Computed values

According to PET-OMAD-S (machine-learned potential), InGaSb2 (P3m1) has a lowest optical phonon at the zone centre (negative if imaginary) of 33.93 cm⁻¹. According to PBEsol, MnNiSbI (P3m1) has a density of states within about 0.2 eV of the Fermi level of 0.539 states/eV per atom, a mean Fermi velocity of 3.736 10⁵ m/s, a spin polarisation near the Fermi level of 20.67 % and a largest spin moment on one atom of 3.437 μB. At the SevenNet-l3i5 (machine-learned potential) level, monoclinic YScAl2O6 (P21/c, #14) (remark: without LO-TO splitting) shows a highest zone-center phonon of 810 cm-1. According to revPBE, hexagonal CoNiSi (P63/mmc, #194) has a magnetic moment of 0.1 μB/atom. According to LDA, La2AgPbSb4 (P-4m2) has a density of states within about 0.2 eV of the Fermi level of 0.354 states/eV per atom. At the HSE06 level, ideal β-cristobalite silica (at 3 GPa) shows a computed smallest direct gap of 7.180 eV. Experiment gives SiO2 (P42/mnm) at ambient pressure an optical gap of 8.75 eV (single crystal, 290 K, optical absorption threshold). At the PBEsol level, cubic double perovskite strontium aluminum tantalate shows a computed band gap of 3.6 eV. At the PBEsol level, a 2D slab of tin monoxide (ε = +3% along the shortest lattice translation, zero transverse strain) shows an energy relative to the unstrained cell of 3.395 meV/atom and a uniaxial stress, positive in tension of 1.085 N/m. According to LDA, tetragonal Tl2NiSnTe4 (I-42m, #121) (remark: doubtful: it includes the strain energy of another functional's geometry) has a formation energy of 0.0 eV/atom. According to vdW-DF, LaAgLi (P-6m2) has a formation energy of -0.2 eV/atom. According to HSE06@PBE, PbSiF6 (R-3) (+0.5% biaxial strain in the (10-10) plane) has a computed smallest direct gap of 7.401 eV. According to rVV10, B4 magnesium sulfide (input geometry: Cmc2_1, No. 36) has a computed smallest direct gap of 3.317 eV.